First-principles data

We ran PBE on the (1 0 0) Nb₂CN surface (space group C2/m, No. 12) (d_slab = 6.7 Å) and found that its specific surface energy is 1.39 J/m².
We ran PBE on a neutral Mg monovacancy (VMg) in ordered Mg₀.₅Zn₀.₅F₂ (space group Cmmm, No. 65) (24-atom supercell at -2% (001) epitaxial strain ({001} in tetragonal indexing), pure-element chemical potentials) and found that its defect formation enthalpy ΔH_f is 11.64 eV.
When SnSi (space group P63mc) is calculated with LAK, the highest Γ-point phonon frequency of the simulation cell is 348.2 cm⁻¹.
We ran PBE on a Sb substitutional on Ni (SbNi) in nickel orthosilicate spinel (1/8 substitution) and found that its length of lattice vector a is 8.277 angstrom, its average nearest-neighbor distance at the 6-coordinate dopant site is 2.263 angstrom and its atomic volume change ΔΩ/Ω_0 is 5.760 %.
We ran PBEsol on a Si substitutional on Sb (SiSb) in famatinite (Cu₃SbS₄) (1/4 substitution) and found that its length of lattice vector a is 5.285 angstrom, its unit-cell parameter c is 10.57 angstrom, its average nearest-neighbor distance at the 4-coordinate dopant site is 2.176 angstrom and its atomic volume change ΔΩ/Ω_0 is -2.836 %.
We ran optB88-vdW on Pt₄NiLa (space group Cmmm, No. 65) and found that its V/N is 18.1 A^3/atom.
Measurements on SbBr3 (phase not stated) find a density of 4.35 g/cm³ (298 K). We ran PBE+D3(BJ) on antimony tribromide (space group C2/m, No. 12) and found that its length of lattice vector a is 6.992 angstrom, its b lattice parameter is 12.12 angstrom, its unit-cell parameter c is 6.821 angstrom, its theoretical density is 4.412 g/cc, its avg. NN distance r_NN is 2.828 angstrom and its lattice angle β of the conventional cell is 109.7 deg.
In experiments on GeSe (Pnma), the band gap is 1.26 eV (nanostructure, 4 layers, diffuse reflectance). When a free-standing 2D crystal of alpha-germanium selenide (space group Pnma, No. 62) (2 ML) is calculated with HSE06, the computed band gap is 1.54 eV.
We ran PBE on a sheet of VCr3O4Br4 and found that its avg. NN distance r_NN is 2.150 angstrom, its geometric thickness (center to center of the outermost atoms) is 5.417 angstrom, its length of lattice vector a is 6.684 angstrom, its b lattice parameter is 7.718 angstrom, its average nearest-neighbor distance around V (CN = 4) is 2.045 angstrom and its average nearest-neighbor distance around Cr (CN = 4) is 2.029 angstrom.
When NbTiGe₂ (space group Cmmm, No. 65) is calculated with PBEsol, the computed band gap is 0.00 eV.
When Na2CoRuO4 (space group C2/m) is calculated with PET-OMat-S (machine-learned potential), the Voigt–Reuss–Hill shear modulus is 41.74 GPa, the VRH Young's modulus is 109.0 GPa, the polycrystalline Poisson's ratio ν (Hill average) is 0.306, the v_L (polycrystal) is 5.431 km/s, the v_t (polycrystal) is 2.873 km/s and the Debye temperature from elastic constants is 428.8 K.
We ran r²SCAN on Bi₃Ca₈SbO₂ (space group Amm2, No. 38) and found that its V/N is 26.4 A^3/atom.
When CsCl-type SiRu (space group Pm3̄m, No. 221) is calculated with r²SCAN, the V/N is 12.3 A^3/atom.
When NbTaLi₂O₆ (space group Amm2, No. 38) is calculated with MACE-MPA-0 (machine-learned potential), the V/N is 14.7 A^3/atom.
When the (0 0 1) rock-salt lanthanum antimonide surface (space group Fm3̄m, No. 225) (d_slab = 9.8 Å) is calculated with PBE, the avg. NN distance r_NN is 3.225 angstrom, the slab thickness between the outermost nuclei is 6.600 angstrom and the shortest interatomic distance d_min is 3.176 angstrom.
When the (11-20) surface of YCuOTe (space group P3m1) (8.0 Å film) is calculated with PBE, the ionization potential (IP) is 4.22 eV.
When GaP (F-43m) is measured, the surface energy is 0.94 J/m² ((110) face, fracture energy, fracture experiments). We ran PBE on the (101̄0) wurtzite gallium phosphide surface (space group P6₃mc, No. 186) (d_slab = 13.4 Å) and found that its specific surface energy is 0.64 J/m².
When a (1 0 0)-oriented surface of anduoite (ruthenium diarsenide) (d_slab = 5.5 Å) is calculated with PBE, the specific surface energy is 1.92 J/m².
When Bi substituting for Se (next to 2 Mo and 1 W) in WMoSe4 (space group Pmmn) (6.25% Bi) is calculated with r²SCAN+D3(BJ), the net magnetic moment of the simulation cell (spin only) is 1 μB and the largest atomic spin magnetic moment is 0.133 μB.
In experiments on GeO2 (P3221), a = 4.972, c = 5.648 Å (quartz type) and the density is 4.228 g/cm³ (hexagonal, α-quartz type). When α-quartz GeO2 (space group P3221) is calculated with PBEsol, the length of lattice vector a is 4.980 angstrom, the unit-cell parameter c is 5.717 angstrom and the theoretical density is 4.244 g/cc.
We ran HSE06 on the (0 1 0) SnGeSi₄ surface (space group Imm2, No. 44) (8.1 Å thick hydrogen-passivated film) and found that its EA is 3.32 eV.
When a neutral Mo monovacancy (VMo) in MoTiSe₄ (space group P6̄m2, No. 187) (24-atom supercell, referenced to the pure elements) is calculated with PBE+D3(BJ), the defect formation enthalpy ΔH_f is 5.26 eV.
We ran PBEsol on a neutral Si monovacancy (VSi) in ordered Ge₁.₅Si₁.₅N₄ (space group R3̄m, No. 166) (cell size N_atoms = 28) (remark: doubtful) and found that its computed largest energy gap near the Fermi level is 1.879 eV.
When neutral interstitial H (Hᵢ) in body-centered cubic tungsten (32-atom supercell, referenced to the pure elements) is calculated with PBE (remark: doubtful), the defect formation enthalpy ΔH_f is 0.92 eV.
We ran LDA on a free-standing 2D crystal of ZnSnSe₂ (space group R3m, No. 160) (1-layer) (remark: doubtful) and found that its ionization potential (IP) is 6.32 eV.
When Al₃Mg₆BS₁₂ (space group Pm, No. 6) is calculated with PET-MAD-S 1.6 (machine-learned potential), the V/N is 20.0 A^3/atom.
We ran PBE on the (112̄0) Al₂CuAgO₄ surface (space group P6̄m2, No. 187) (d_slab = 5.8 Å) and found that its avg. NN distance r_NN is 1.856 angstrom, its slab thickness between the outermost nuclei is 4.662 angstrom and its shortest interatomic distance d_min is 1.778 angstrom.
We ran PET-MAD-S 1.6 (machine-learned potential) on SnPbCs₂Cl₆ (space group Fm3̄m, No. 225) and found that its V/N is 35.5 A^3/atom.
When a (111) slab of Cd₃Nb (thickness of about 12 Å, with substitution of the outermost Cd by Ag) is calculated with PBEsol, the work function φ is 4.32 eV.
We ran PBE+D3(BJ) on SeS₅ (space group C2, No. 5) (remark: doubtful: the cell and its end members may not have kept one structure) and found that its ΔH_mix from the P3221 end members Se and S is 14.16 meV atom⁻¹.
We ran PBE+D3(BJ) on a free-standing 2D crystal of MoNbS₃Se (space group Cm, No. 8) (2 ML) and found that its mean density of states in a window of roughly ±0.2 eV centred on E_F is 0.482 states/eV per atom.
We ran PBEsol on the (100) surface of ZrCuSiP (space group P4/nmm) (5.3 Å film) and found that its avg. NN distance r_NN is 2.430 angstrom, its slab thickness between the outermost nuclei is 3.616 angstrom and its shortest interatomic distance d_min is 2.273 angstrom.